Simulation summary

Compound, Symmetry, System, Functional, Atomic volume [Å³/atom], expt.
AlZn₂Cu₃, Cmmm, -, HSE06 hybrid DFT, 13.0, -
CO₂, P4₂/mnm, under 6 GPa, PBEsol+D3(BJ), 10.5, "CO2 (Pa-3) at ambient pressure: volume = 14.82 Å³/atom (150 K, diffraction)"
Nb3Ru, Fm-3m, -, optB88-vdW, 16.7, -
ordered In₀.₅Al₀.₅P₀.₅As₀.₅, P3m1, -4.5% [11̄00] uniaxial strain, DFT (PBEsol), 23.6, -
ordered YFe₂Si₁.₅Ge₀.₅, Amm2, -, PET-OMat-S (machine-learned potential), 15.2, -
LiAuCaGe₂, I4̄m2, -, r2SCAN+rVV10, 19.0, -
AlAuZr, P6₃/mmc, +3% [112̄0] uniaxial strain, DFT (PBEsol), 18.0, -
D022 VAl3, I4/mmm, -, DFT-LDA, 13.9, -
Zr₃Ge₃Ta₂C₂, Fmmm, -, HISS, 16.4, -
BAl₄As₅, I4̄, -, DFT (PBEsol), 20.7, -
Ga₃InAs₃N, Pm, -, r2SCAN+rVV10, 20.5, -
Sr2NI, P63/mmc, at 0.5 GPa, CHGNet 0.3.0 (machine-learned potential), 27.5, Sr2NI (R-3m) at ambient pressure: volume = 26.83 Å³/atom (diffraction)
GaAlPSb, Pmc21, -, LAK, 25.5, -
TaNaN₂, I4̄2d, -, LAK, 15.8, -
Pd₄YMg₃, P4/mmm, -, r2SCAN meta-GGA, 17.3, -
GaTi₂LaC, P4/mmm, -, DFT (PBEsol), 18.3, -